{"compound": "calcium copper phosphide Ca2Cu6P5", "space_group": "I4/mmm", "system": "-1.6% biaxial strain in the (001) plane", "method": "GGA-PBEsol", "density of states N(E) averaged over approximately EF ± 0.4 eV [states/eV per atom]": 0.209, "strain energy per atom [meV per atom]": 4.513, "average in-plane stress (tensile positive) [GPa]": -2.900}
{"compound": "La4PdAg3", "space_group": "Pmm2", "method": "HSE06", "softest optical mode frequency at q = 0 (negative if unstable) [cm-1]": 18.13}
{"compound": "pre-perovskite PTO", "system": "-3.6% uniaxial strain along [001]", "method": "r²SCAN", "cell volume per atom [Å³/atom]": 14.7, "measured": "unstrained PbTiO3 (I4/m): volume 14.65 Å³/atom (293 K, diffraction)"}
{"compound": "magnesium tungsten nitride Mg3WN4", "space_group": "C2/m", "system": "+0.5% biaxial strain in the (001) plane", "method": "HSE06", "longest center-to-vertex distance in the W coordination polyhedron [Å]": 1.888, "strain perpendicular to the (001) plane [%]": -0.452}